[HSE06+D3] Bi2OS2 in P4/nmm, No. 129, -2.25% (001) biaxial strain: computed direct gap Eg,dir = 1.340 eV, strain energy = 14.55 meV atom⁻¹, mean in-plane stress (negative in compression) = -4.722 GPa; vs measured: unstrained Bi2OS2 (tetragonal layered, CeOBiS2 type, P4/nmm): band gap 0.99 eV (powder, diffuse reflectance)
[DD-PBE0] Al2SbP in I-42d, at 1 GPa: computed direct gap Eg,dir = 1.222 eV, median ħω of optical transitions = 4.742 eV
[QSGW] COS in R3m: computed direct gap Eg,dir = 9.665 eV
[HSE06 hybrid DFT] Ca2FeCuO4 in C2/m, at 4.5 GPa (remark: doubtful): computed direct gap Eg,dir = 1.478 eV, maximum site-projected spin moment = 3.510 Bohr magnetons
[HSE06+D3(BJ)] Sb2S2Se in R3m, No. 160: computed direct gap Eg,dir = 0.511 eV, hole effective mass mh* harmonically averaged over directions = 0.338 m0; vs measured: Sb2S2Se (alloy, Pnma): band gap 1.42 eV (film, optical transmission)
[DFT (PBEsol)] ZnGe2O5 in P-1, No. 2: computed direct gap Eg,dir = 2.173 eV
[r2SCAN meta-GGA] CaZnSiGeN4 in I-4, No. 82: computed direct gap Eg,dir = 2.985 eV
[r²SCAN0] W2Mo2S2Te5Se in Cm, No. 8, +3% (001) biaxial strain: computed direct gap Eg,dir = 2.087 eV
[vdW-DF-C09] α-quartz SiO2 in P3221, No. 154, under +4.5% shear between [0001] and [11-20]: computed direct gap Eg,dir = 6.252 eV; vs measured: unstrained SiO2 (P42/mnm): optical gap 8.75 eV (single crystal, 290 K, optical absorption threshold)
[HSE06 hybrid DFT] Sr2MnGe2OS6 in P-421m, spins alternating (100) planes: computed direct gap Eg,dir = 3.459 eV, maximum site-projected spin moment = 4.421 Bohr magnetons; vs measured: Sr2MnGe2OS6 (tetragonal, P-421m): band gap 3.51 eV
[GW (G0W0@HSE06)] MgGaF5 in C2/c, No. 15, biaxially strained by -3.6% in the (100) plane, cell otherwise fixed: computed direct gap Eg,dir = 10.95 eV
[DFT (PBEsol)] CdZrF6 in Cmme, No. 67 (remark: doubtful: two programs disagree under PBEsol): computed direct gap Eg,dir = 5.047 eV
[r2SCAN meta-GGA] Ca4Mg4Si3Ge in I4mm, No. 107: computed direct gap Eg,dir = 0.292 eV
[HSE06 hybrid DFT] RbAlPH in P63mc, No. 186: computed direct gap Eg,dir = 3.476 eV, arithmetic mean of the Voigt and Reuss shear moduli = 27.17 GPa, Hill Young's modulus EH = 66.87 GPa, elastic stiffness c11 = 92.31 GPa, elastic stiffness c12 = 32.81 GPa, elastic stiffness c13 = 19.06 GPa
[r2SCAN meta-GGA] Cu4P3S4 in P-1, No. 2, -1.6% (001) biaxial strain: computed direct gap Eg,dir = 1.468 eV
[PBE0] antifluorite Li2Se in Fm-3m, No. 225: computed direct gap Eg,dir = 5.172 eV
[HSE06+D3(BJ)] InGaAlTe3 in Cm, No. 8: computed direct gap Eg,dir = 1.866 eV
[GW (G0W0@HSE06)] PtSeO4 in Cmcm, No. 63, at a pressure of 7.5 GPa: computed direct gap Eg,dir = 2.223 eV
[r2SCAN meta-GGA] AuCoO2 in P63/mmc, No. 194, -2.25% strain applied along the [0001] axis: computed direct gap Eg,dir = 1.341 eV
[PBE0] Pb3CaO4 in Cmmm, No. 65: computed direct gap Eg,dir = 0.808 eV
[HSE06 hybrid DFT] RhBiSe in P213, No. 198, +2% (111) biaxial strain: computed direct gap Eg,dir = 1.035 eV, strain energy = 9.947 meV atom⁻¹, mean in-plane stress (negative in compression) = 3.858 GPa
[r²SCANh] alpha-PbO2-type GeO2 in Pbcn: computed direct gap Eg,dir = 3.833 eV; vs measured: GeO2 (rutile, P42/mnm): band gap 4.6 eV
[HSE06+D3] C6H12N2PdS4 in P-1, No. 2, -3% (100) biaxial strain: computed direct gap Eg,dir = 3.511 eV, strain energy = 0.933 meV atom⁻¹, mean in-plane stress (negative in compression) = -0.351 GPa
[TPSSh] ZnZrO3 in I4/mcm, No. 140: computed direct gap Eg,dir = 1.562 eV